Computed values

optB88-vdW predicts that InB3N4 (Imm2) has an average volume per atom of 11.4 Å³/atom.
PET-MAD-S 1.6 (machine-learned potential) predicts that Chevrel-phase NaMo6Se8 (+1.2% biaxial strain in the (0001) plane) has an average volume per atom of 21.8 Å³/atom. When unstrained NaMo6Se8 (R-3) is measured, the volume is 20.66 Å³/atom (300 K, diffraction).
DFT-PBEsol predicts that TaNb3Se8 (P2/m) has an average volume per atom of 21.2 Å³/atom.
DFT-r2SCAN gives rhombohedral Fe4Ni (No. 166) (at 6 GPa) (remark: doubtful) an average volume per atom of 11.4 Å³/atom.
PET-OMat-S (machine-learned potential) gives trigonal CaGaGeH (No. 156) an average volume per atom of 17.8 Å³/atom. In experiments on CaGaGeH (P3m1), the volume is 17.90 Å³/atom (diffraction).
DFT-PBEsol gives cubic MgZn3S4 (No. 221) (at 5 GPa) an average volume per atom of 15.4 Å³/atom.
PET-OMat-S (machine-learned potential) predicts that HfTiO4 (C2) (+1% biaxial strain in the (001) plane) has an average volume per atom of 13.1 Å³/atom.
CHGNet 0.3.0 (machine-learned potential) predicts that tetragonal TaTiN2 (No. 123) (+2.4% biaxial strain in the (001) plane) has an average volume per atom of 10.4 Å³/atom.